compound, symmetry, case, method, result, experiment
SrV4O9, P4/n, -, r²SCANh, largest atomic moment 0.69 μB; magnetisation 0.00 T; lead of parallel spins over the best other order -5 meV per magnetic atom, -
tetragonal In3Y6O2, "I4/mmm, tetragonal", -, "RPA on RPBE's orbitals, for r²SCAN+rVV10's lowest face", surface energy by the RPA 0.86 J/m², -
triclinic V11NiO18, "P1, triclinic", -, HSE, calculated band gap 1.8 eV, -
smirnite (Bi2O5Te), -, -, "r²SCAN, averaged at 300 K, over all directions", mean hole mass 2.08 mₑ, -
Cu3Ga, P63/mmc, -, r²SCAN, density 8.88 g/cm³; energy above competing phases -4 meV/atom; states at Fermi level 0.30 per eV per atom, -
Cu3SiTe4, I-42m, -, r²SCAN+rVV10, formation energy -0.1 eV per atom, -
orthorhombic InHgBa3, "Cmcm, orthorhombic", -, r²SCAN+rVV10, density 5.75 g/cm³; energy above competing phases 18 meV/atom; cohesive energy 2.50 eV/atom; states at Fermi level 0.64 per eV per atom, -
triclinic Sn3Zr12NiO32, "P1, triclinic", -, PBE0, magnetic moment 0.0 μB per atom, -
cubic CdMg26Se27, "Fm-3m, cubic", -, B3LYP, volume 21 Å³ per atom, -
monoclinic ZnAs2, -, -, HSE, calculated least direct gap 0.94 eV; calculated band gap with spin-orbit coupling 0.92 eV, "band gap 1.05 eV (a direct gap, at an unstated temperature, from exciton absorption spectra), band gap 0.92 eV"
orthorhombic Al24GaSc7N32, "Cmm2, orthorhombic", -, r²SCANh, magnetic moment 0.0 μB per atom, -
NaLiBi2, P4/mmm, (111) surface, r²SCAN, surface energy 0.3 J/m², -
WNi4, I4/m, "(110) surface, no spin", r²SCAN, surface energy 2.9 J/m², -
rhombohedral Zr3O2 (10-11), "R-3c, rhombohedral", -, r²SCAN, surface energy 1.8 J/m², -
monoclinic CuBiO2, "P21/m, monoclinic", -, r²SCAN+rVV10, calculated least direct gap 1.34 eV, -
orthorhombic Ni5Si2, "Cccm, orthorhombic", C_i, r²SCAN, binding energy of one added C atom -1.24 eV; volume that one added C atom takes up 7.1 Å³; change of the cell's net moment with one C atom added 0.00 μB, -